Computed values

At the r²SCAN level, SrFe2O6 in P63/mcm (remark: not the ground state) shows a θD from the mean sound velocity of 477.4 K.
At the HSE06 level, SbNO in I212121 shows a θD from the mean sound velocity of 221.2 K.
According to PBEsol+U+SOC, CuAl3P2Te2 in P-4m2 has a θD from the mean sound velocity of 325.8 K.
At the GGA-PBEsol level, FeTi2Si2 in Immm shows a θD from the mean sound velocity of 646.0 K.
At the HISS level, Zn2SnSiO6 in R3 shows a θD from the mean sound velocity of 677.7 K.
According to PET-MAD-S 1.6 (machine-learned potential), WC in P63/mmc has a θD from the mean sound velocity of 631.3 K. Experimentally, WC (P-6m2) has a Debye temperature of 621 K (calorimetric, per gram-atom basis, average or preferred value, low-temperature heat capacity).
At the PET-MAD-S 1.6+D3(BJ) (machine-learned potential) level, CsMg2Cd2As3 in Pmmm shows a θD from the mean sound velocity of 232.6 K.
At the PET-OMAD-S (machine-learned potential) level, ordered In0.75Ga0.25P0.75Sb0.25 in Cm shows a θD from the mean sound velocity of 257.3 K.
According to HSE06, GaVO4 in Cmmm (on the lattice of GaTaO4) has a θD from the mean sound velocity of 602.9 K.
According to PET-OMAD-S (machine-learned potential), In4AlPAs4 in Imm2 has a θD from the mean sound velocity of 255.9 K.
According to HSE06, Li2HgSnS2Se2 in Fmm2 has a θD from the mean sound velocity of 212.9 K.
At the GGA-PBEsol level, Ca2Ag2PbSn3 in Cm (under an applied pressure of 0.5 GPa) shows a θD from the mean sound velocity of 183.2 K.
At the r²SCAN level, chalcopyrite AgGaS2 in I-42d shows a θD from the mean sound velocity of 243.7 K. In the lab, it shows a Debye temperature of 255 K (T -> 0 K).
According to GGA-PBEsol, TiTe3Se in Ama2 has a θD from the mean sound velocity of 206.7 K.
According to r²SCAN, SrS3 in P-421m has a θD from the mean sound velocity of 322.8 K.
At the vdW-DF2 level, FrAg3S2 in P-3m1 (remark: doubtful: it relaxed to a cell whose proportions differ from the given one's by over 8%) shows a θD from the mean sound velocity of 106.4 K.
According to HSE06, Cs2PtIClBr2 in Pm has a θD from the mean sound velocity of 101.0 K.
According to r²SCAN, MnRh2Ga in Fm-3m has a θD from the mean sound velocity of 423.0 K.
At the r²SCAN level, RhCu2 in Cmcm (keeping the NiCu2 lattice) shows a θD from the mean sound velocity of 406.3 K.
At the GGA-PBEsol level, Ta3Pt2Ni in P21/m shows a θD from the mean sound velocity of 222.8 K.
At the GGA-PBEsol level, Co2AlGe in Fm-3m shows a θD from the mean sound velocity of 497.3 K.
According to SevenNet-l3i5 (machine-learned potential), Heusler Co2MnGa in Fm-3m has a θD from the mean sound velocity of 364.8 K. In experiments on it, the Debye temperature is 360 K (L21 full Heusler, single crystal, calorimetric, specific heat).
At the GGA-PBEsol level, WC-type MoN in P-6m2 shows a θD from the mean sound velocity of 695.2 K.
At the r²SCAN level, Ni2AuAgSn4 in P2/m shows a θD from the mean sound velocity of 248.0 K.